Calculated properties

compound; symmetry; case; method; result; experiment
B2 CoAl; Pm-3m; +1% biaxial strain in the (110) plane, other dimensions held; PBE; frequency of the lowest Γ-point optical mode (negative values denote imaginary frequencies) 307.7 cm^-1; -
P; No. 64; +1.6% (010) biaxial strain; PBE+D3(BJ); frequency of the lowest Γ-point optical mode (negative values denote imaginary frequencies) 98.97 cm^-1; -
SeTaTe; -; two-dimensional (2D) nanosheet, using the MoTeSe cell parameters; MACE-MPA-0 (machine-learned potential); frequency of the lowest Γ-point optical mode (negative values denote imaginary frequencies) 57.11 cm^-1; -
AlGaN₃Sc; No. 107; -2% (001) biaxial strain; PBEsol; frequency of the lowest Γ-point optical mode (negative values denote imaginary frequencies) 160.8 cm^-1; -
InTe; -; sheet; PBE; frequency of the lowest Γ-point optical mode (negative values denote imaginary frequencies) 25.71 cm^-1; -
In4PAsSb2; P3m1; -; r2SCAN; frequency of the lowest Γ-point optical mode (negative values denote imaginary frequencies) 29.45 cm^-1; -
CoPd₆Pt; No. 166; -; PET-OMat-S (machine-learned potential); frequency of the lowest Γ-point optical mode (negative values denote imaginary frequencies) 59.98 cm^-1; -
CaZrO3; P4mm; -; PBEsol; "frequency of the lowest Γ-point optical mode (negative values denote imaginary frequencies) 69.81 cm^-1; orientationally averaged electronic relative permittivity ε_r,∞ 4.329; static refractive index n(0) averaged over directions 2.081; optical anisotropy Δn (n_e − n_o) -0.043"; CaZrO3 (orthorhombic perovskite, Pnma): refractive index = 2.06 (at 589 nm, greatest principal value)
WZ AsGa; -; +1.2% (0001) biaxial strain; LDA; frequency of the lowest Γ-point optical mode (negative values denote imaginary frequencies) 56.65 cm^-1; -
BaHfV2O7; Imma; -; PET-OMat-S (machine-learned potential); frequency of the lowest Γ-point optical mode (negative values denote imaginary frequencies) -244.8 cm^-1; -
O₂Sn; No. 155; -; PBE; "frequency of the lowest Γ-point optical mode (negative values denote imaginary frequencies) -49.03 cm^-1; orientationally averaged electronic relative permittivity ε_r,∞ 2.653; static refractive index n(0) averaged over directions 1.629; optical anisotropy Δn (n_e − n_o) 0.070"; "O2Sn (P42/mnm): refractive index = 2 (at 589 nm); O2Sn (cassiterite (rutile), P42/mnm): size of the birefringence = 0.097 (at 589 nm); O2Sn (rutile, P42/mnm): electronic permittivity = 3.92 (low temperature)"
HgMg₂SeTe₂; No. 119; -; PET-OMAD-S (machine-learned potential); frequency of the lowest Γ-point optical mode (negative values denote imaginary frequencies) 22.54 cm^-1; -
L12 Fe₃Ga; -; -; PBE; frequency of the lowest Γ-point optical mode (negative values denote imaginary frequencies) 185.2 cm^-1; -
Nb₂O₈ScV; No. 21; -; PET-OMat-S (machine-learned potential); frequency of the lowest Γ-point optical mode (negative values denote imaginary frequencies) 53.10 cm^-1; -
GePb4; R-3m; -; PBEsol; frequency of the lowest Γ-point optical mode (negative values denote imaginary frequencies) 13.38 cm^-1; -
N₃Ta₂V; No. 174; -; MACE-MPA-0 (machine-learned potential); frequency of the lowest Γ-point optical mode (negative values denote imaginary frequencies) 67.66 cm^-1; -
Mg₂O₃Zn; No. 139; [001]–[110] shear strain: +1.5%; PBEsol; "frequency of the lowest Γ-point optical mode (negative values denote imaginary frequencies) 158.9 cm^-1; orientationally averaged electronic relative permittivity ε_r,∞ 3.841; static refractive index n(0) averaged over directions 1.960"; -
Al₂AsIn₂Sb₃; No. 25; -0.8% (100) biaxial strain; PET-OMAD-S (machine-learned potential); frequency of the lowest Γ-point optical mode (negative values denote imaginary frequencies) 40.90 cm^-1; -
chalcopyrite CuInSe2; I-42d; -; MACE-MPA-0+D3(BJ) (machine-learned potential); frequency of the lowest Γ-point optical mode (negative values denote imaginary frequencies) 52.28 cm^-1; -
Al₂CuNi; No. 123; +4.5% (001) biaxial strain; PET-OMAD-S (machine-learned potential); frequency of the lowest Γ-point optical mode (negative values denote imaginary frequencies) 144.4 cm^-1; -
Cd₆STe₆Zn; No. 8; -; Stillinger-Weber (force field); frequency of the lowest Γ-point optical mode (negative values denote imaginary frequencies) 45.61 cm^-1; -
GaAlNP; P3m1; -; MACE-MPA-0 (machine-learned potential); frequency of the lowest Γ-point optical mode (negative values denote imaginary frequencies) 57.27 cm^-1; -
InN₄ScY₂; No. 160; -; PBEsol; "frequency of the lowest Γ-point optical mode (negative values denote imaginary frequencies) 91.34 cm^-1; orientationally averaged electronic relative permittivity ε_r,∞ 10.04; static refractive index n(0) averaged over directions 3.168"; -
rock-salt LiCl; Fm-3m; +2% biaxial strain in the (001) plane; PBEsol; "frequency of the lowest Γ-point optical mode (negative values denote imaginary frequencies) 159.3 cm^-1; orientationally averaged electronic relative permittivity ε_r,∞ 3.030; static refractive index n(0) averaged over directions 1.741; optical anisotropy Δn (n_e − n_o) -0.007"; unstrained LiCl (Fm-3m): electronic permittivity = 2.78, refractive index = 1.662 (at 589 nm, 298 K)